DFT results

DFT-LDA gives hexagonal WTi2ReS8 [P-6m2, no. 187] (+1.6% biaxial strain in the (0001) plane) a net spin moment of 0.00 μB/atom. r2SCAN meta-GGA gives tetragonal K2HF [P4/mmm, no. 123] (+3% biaxial strain in the (110) plane) an ε(0) of 8.0. PBE+D3(BJ) predicts that klockmannite CuSe (started as P63/mmc) has an average DOS within approximately ±0.4 eV of the Fermi level of 0.337 states/eV per atom. SevenNet-0 (machine-learned potential) predicts that a sheet of TiSSe (on the lattice of ZrSSe) (remark: without LO-TO splitting) has a highest Γ-point phonon frequency of 299 1/cm. DFT (PBE) gives monoclinic Sc4InAlN6 [C2/m, no. 12] (+2% uniaxial strain along [001], other dimensions held) an E_strained − E_unstrained of 5.472 meV per atom and an applied uniaxial stress (σ > 0 for tension) of 7.635 GPa. When FeSb2S4 (Pnma) at ambient pressure is measured, the volume is 21.65 Å³/atom (diffraction). PET-OMAD-S (machine-learned potential) predicts that berthierite (FeSb2S4) [Pnma] (at 2 GPa) has an average volume per atom of 18.4 Å³ per atom. r2SCAN meta-GGA gives rhombohedral SbBN2 [R3m, no. 160] a calculated band-gap energy of 0.00 eV. DFT (PBEsol) gives marcasite-type RuAs2 [Pnnm] (+1% uniaxial strain along [010]) a maximum first-shell Ru–neighbour separation r_max of 2.470 Å.